Simulation summary

Formula; Symmetry; System; measured; Method; Remark; Computed band-gap energy [eV]
anatase (titania); -; -; band gap = 3.2 eV (anatase); HSE; -; 3.57
silicon dioxide (SiO2); Pna21, #33; +2.4% strain applied along the [001] axis; unstrained SiO2 (amorphous): band gap = 9.3 eV (photoconductivity); PBE+D3(BJ); -; 5.68
H2 Mg1 O2; -; sheet; -; HSE; -; 4.67
potassium tin tungsten fluoride K2SnWF12; Cmmm, #65; -; -; PBE0@PBE; -; 5.44
Mn1 N1 Sb1 Sn1; P3m1, #156; -; -; GGA-PBE; -; 0.00
Ga3Pb; Pm-3m; -; -; r²SCAN; -; 0.00
ordered Sn0.125Ge0.875Se; Cm, #8; -; -; optB86b-vdW; -; 0.82
C1 Hf1 N1 Zr1; P4/mmm, #123; 4.5 GPa; -; BLYP; -; 0.00
caesium iodide (CsI); Pm-3m, #221; lattice fixed to that of TlI; unstrained CsI (phase not stated): band gap = 6.2 eV (Tl-activated, approximate); GGA-PBE; -; 3.80
ordered CdS0.25Se0.25Te0.5; R3m, #160; -; -; mBJ; -; 1.24
WMo2; P-3m1; -; -; r2SCAN+rVV10; -; 0.00
Pb2HgS2Se; P3m1; -; -; HSEsol; -; 0.66
titanium tin sulfide TiSnS4; P-3m1, #164; +2.4% biaxial (0001) strain at constant perpendicular cell length; -; PBEsol0; -; 1.72
wurtzite gallium(III) phosphide; P63mc, #186; +1.5% biaxial strain parallel to (0001); GaP (P63mc): band gap = 2.19 eV (nanostructure, film, 10 K, photoluminescence excitation); GW (G0W0 from PBEsol); -; 1.71
ordered CuGa0.5Al0.5O2; P-3m1, #164; +3% biaxial (0001) strain at constant perpendicular cell length; unstrained CuGa0.5Al0.5O2 (alloy, R-3m): band gap = 2.84 eV (optical absorption); PBE0; -; 3.17
Ge1 Hf3 O8; P4/mmm, #123; -; -; GGA-PBE; doubtful: the gap is so narrow that the bands may be crossed or inverted; 0.07